Calculated properties

When Ga₃AsSb₂ (I4̄m2) is calculated with DFT (PBEsol), the mean atomic volume is 26.6 Å³/atom.
When CsCl-type MgRh is calculated with revTPSS, the mean atomic volume is 14.7 Å³/atom. Experimentally, it has a volume of 14.88 Å³/atom (diffraction).
When Pb2ZrSnO6 (P4mm) is calculated with DFT (PBEsol), the mean atomic volume is 14.1 Å³/atom.
When LaBiSc₂O₆ (P3m1) (at 2.5 GPa) is calculated with DFT (PBE), the mean atomic volume is 13.7 Å³/atom.
We ran DFT (PBE) on Ba₂BiNbO₆ (P4/mmm) and found that its mean atomic volume is 16.3 Å³/atom.
We ran DFT (LDA) on ordered Mg₀.₈₇₅Zn₀.₁₂₅O (Cmmm) (-0.75% uniaxial strain along [100]) and found that its mean atomic volume is 9.0 Å³/atom.
When FeVO₄ (Cmmm) is calculated with DFT (PBE), the mean atomic volume is 9.5 Å³/atom. In experiments on FeVO4 (Cmcm), the volume is 11.86 Å³/atom (diffraction).
When ordered GeS₀.₂Te₀.₈ (I4/mmm) is calculated with DFT (PBEsol), the mean atomic volume is 24.5 Å³/atom.
We ran PET-MAD-S 1.6+D3(BJ) (machine-learned potential) on YGaAlN3 (Cm) (+0.75% uniaxial strain along [001]) and found that its mean atomic volume is 12.7 Å³/atom.
We ran PET-OMat-S (machine-learned potential) on MnIrGa2 (P4/mmm) and found that its mean atomic volume is 14.1 Å³/atom.
We ran DFT (PBE) on NaAu3S2 (C2/m) and found that its mean atomic volume is 24.8 Å³/atom.
We ran PET-OMat-S (machine-learned potential) on Pt₃Hg₃Sn₂ (Pm) and found that its mean atomic volume is 21.2 Å³/atom.
When CaLa₂S₄ (I4̄2d) (+1% biaxial strain in the (001) plane) is calculated with DFT (PBEsol), the mean atomic volume is 22.7 Å³/atom.
We ran CHGNet 0.3.0 (machine-learned potential) on ordered Mg₀.₅Hg₀.₅Se (P4̄m2) and found that its mean atomic volume is 29.0 Å³/atom.
We ran DFT (PBEsol) on ZrSiC₂ (R3m) and found that its mean atomic volume is 13.2 Å³/atom.
When NiAs-type MnSb (P63/mmc) is calculated with SevenNet-0 (machine-learned potential), the mean atomic volume is 20.3 Å³/atom. In experiments on it, the volume is 21.57 Å³/atom (diffraction).
We ran PET-OMAD-S (machine-learned potential) on Cd2SSe (Cm) (Cm order with 56% unlike pairs) and found that its mean atomic volume is 26.4 Å³/atom.
We ran DFT (PBE) on K₂GeBr₆ (P4/mnc) and found that its mean atomic volume is 33.3 Å³/atom.
When ordered Ta₀.₅Nb₀.₅Si (R3̄m) (at 12 GPa) is calculated with DFT (PBEsol), the mean atomic volume is 15.6 Å³/atom.
When C (Fmmm) is calculated with optB88-vdW, the mean atomic volume is 8.8 Å³/atom. Experiment gives it a volume of 8.74 Å³/atom (diffraction).
We ran SevenNet-0 (machine-learned potential) on Cu (Fm-3m) and found that its mean atomic volume is 11.8 Å³/atom. In the lab, it shows a volume of 11.81 Å³/atom (diffraction).
When rock-salt ZnO (Fm3̄m) is calculated with DFT (LDA), the mean atomic volume is 9.4 Å³/atom. When ZnO (P63mc) is measured, the volume is 11.80 Å³/atom (diffraction).
When 9R-BaMnO₃ (R3̄m) is calculated with MACE-MPA-0 (machine-learned potential) (remark: not the ground state), the mean atomic volume is 13.8 Å³/atom. In the lab, it shows a volume of 12.93 Å³/atom (diffraction).
We ran DFT (PBEsol) on AgCl (P6₃mc) and found that its mean atomic volume is 25.4 Å³/atom. When AgCl (Fm-3m) is measured, the volume is 21.33 Å³/atom (diffraction).